Computed values

compound	symmetry	case	method	calculated band-gap energy [eV]	expt.
LuSc3S4F4	I4mm	-	hybrid DFT (HSE06)	1.74	-
Nb$_{2}$Mo	P4/mmm	-	LDA (VWN)	0.00	-
Y$_{4}$CNS$_{2}$	P2/m	-	vdW-DF	0.00	-
Mo$_{2}$RuCu	Fm$\bar{3}$m	-	hybrid DFT (HSE06)	0.00	-
InAsO$_{3}$	R3m	-	DFT (r2SCAN)	3.37	-
ReGe	P2$_{1}$3	in the ReSi lattice	r²SCAN+SOC	0.00	-
LuPd2Si2	I4/mmm	-	DFT (r2SCAN)	0.00	band gap 0 eV (a metal, no gap)
SrPbHf$_{2}$O$_{6}$	Imm2	in the BaPbHf$_{2}$O$_{6}$ lattice	RS-DDH+SOC	4.85	-
ZrSnO$_{4}$	C2/c	-	RS-DDH	5.49	-
hafnium oxide	Pca2$_{1}$	-	revPBE0	6.82	HfO2 (phase not stated): band gap 5.5 eV (bulk)
Zr$_{2}$VC$_{3}$	Immm	-	MS-B86bl	0.00	-
Rb$_{2}$Ra$_{2}$O$_{3}$	C2/m	-	hybrid DFT (HSE06)	1.64	-
Ba3Al2MoO9	P-3m1	at 6 GPa	hybrid DFT (HSE06)	3.11	-
CsRbPdCl$_{4}$	Pmmm	-	DFT (PBEsol)	1.68	-
ordered PdTeI$_{0.5}$Br$_{1.5}$	Pm	-	HISS+SOC	0.39	-
K$_{2}$ScF$_{5}$	P4/mmm	-	optB88-vdW	6.30	-